## Mn<sub>2</sub>Co<sub>3</sub>Al [P-3m1, trigonal]
r2SCAN results
remark: the magnetic order is undecided
largest atomic magnetic moment: 2.91 μ_B
magnetisation μ<sub>0M</sub>: 1.37 T
magnitude of the spin polarization at the Fermi level: 86 %
energetic preference for ferromagnetism over the lowest-lying alternative ordering: 1 meV per magnetic atom

## double perovskite Mn<sub>2</sub>CrSbO<sub>6</sub>
r2SCAN+U results
largest atomic magnetic moment: 4.21 μ_B
magnetisation μ<sub>0M</sub>: 0.00 T
energetic preference for ferromagnetism over the lowest-lying alternative ordering: -20 meV per magnetic atom
experiment: ordered moment = 4.8 μB (for Mn, 2 K, neutron powder diffraction)

## Li6Ni7 [R-3m]
r2SCAN results
remark: the magnetic order is undecided
largest atomic magnetic moment: 0.56 μ_B
magnetisation μ<sub>0M</sub>: 0.00 T
magnitude of the spin polarization at the Fermi level: 0.00 %
energetic preference for ferromagnetism over the lowest-lying alternative ordering: -1 meV per magnetic atom

## BaFe<sub>2</sub>Si<sub>2</sub> [I4/mmm, tetragonal]
r2SCAN results
largest atomic magnetic moment: 2.19 μ_B
magnetisation μ<sub>0M</sub>: 0.00 T
magnitude of the spin polarization at the Fermi level: 0.00 %
energetic preference for ferromagnetism over the lowest-lying alternative ordering: -70 meV per magnetic atom

## MoCr<sub>7</sub> [R-3m, rhombohedral]
r2SCAN results
largest atomic magnetic moment: 2.50 μ_B
magnetisation μ<sub>0M</sub>: 0.00 T
magnitude of the spin polarization at the Fermi level: 0.00 %
energetic preference for ferromagnetism over the lowest-lying alternative ordering: -257 meV per magnetic atom

## CuTi<sub>16</sub>Sn<sub>3</sub>O<sub>40</sub> [P1, triclinic]
HSEsol results
remark: the magnetic order is undecided
largest atomic magnetic moment: 1.12 μ_B
magnetisation μ<sub>0M</sub>: 0.06 T

## CrB-type LaGa
r2SCAN+rVV10 results
remark: the magnetic order is undecided
largest atomic magnetic moment: 0.04 μ_B
magnetisation μ<sub>0M</sub>: 0.02 T
magnitude of the spin polarization at the Fermi level: 47 %
energetic preference for ferromagnetism over the lowest-lying alternative ordering: 1 meV per magnetic atom

## NbV<sub>3</sub>O<sub>8</sub> [P2/m, monoclinic]
r2SCAN+U results
remark: the magnetic order is undecided
largest atomic magnetic moment: 1.41 μ_B
magnetisation μ<sub>0M</sub>: 0.37 T
energetic preference for ferromagnetism over the lowest-lying alternative ordering: 0.0 meV per magnetic atom

## Sc<sub>3</sub>CoC<sub>4</sub> [Immm, orthorhombic]
r2SCAN results
largest atomic magnetic moment: 0.59 μ_B
magnetisation μ<sub>0M</sub>: 0.00 T
magnitude of the spin polarization at the Fermi level: 0.00 %
energetic preference for ferromagnetism over the lowest-lying alternative ordering: -6 meV per magnetic atom

## Y<sub>2</sub>Ag<sub>2</sub>Zn [Immm, orthorhombic]
r2SCAN+rVV10 results
remark: the magnetic order is undecided
largest atomic magnetic moment: 0.09 μ_B
magnetisation μ<sub>0M</sub>: 0.05 T
magnitude of the spin polarization at the Fermi level: 20 %

## CrTi<sub>2</sub>O<sub>5</sub> [Cmcm, orthorhombic]
r2SCAN+U results
largest atomic magnetic moment: 2.93 μ_B
magnetisation μ<sub>0M</sub>: 0.00 T
energetic preference for ferromagnetism over the lowest-lying alternative ordering: -4 meV per magnetic atom

## tetragonal spinel Cu<sub>2</sub>GeO<sub>4</sub>
r2SCAN+rVV10 results
largest atomic magnetic moment: 0.67 μ_B
magnetisation μ<sub>0M</sub>: 0.00 T
energetic preference for ferromagnetism over the lowest-lying alternative ordering: -21 meV per magnetic atom
experiment: ordered moment = 0.89 μB (for Cu, 2 K, neutron powder diffraction)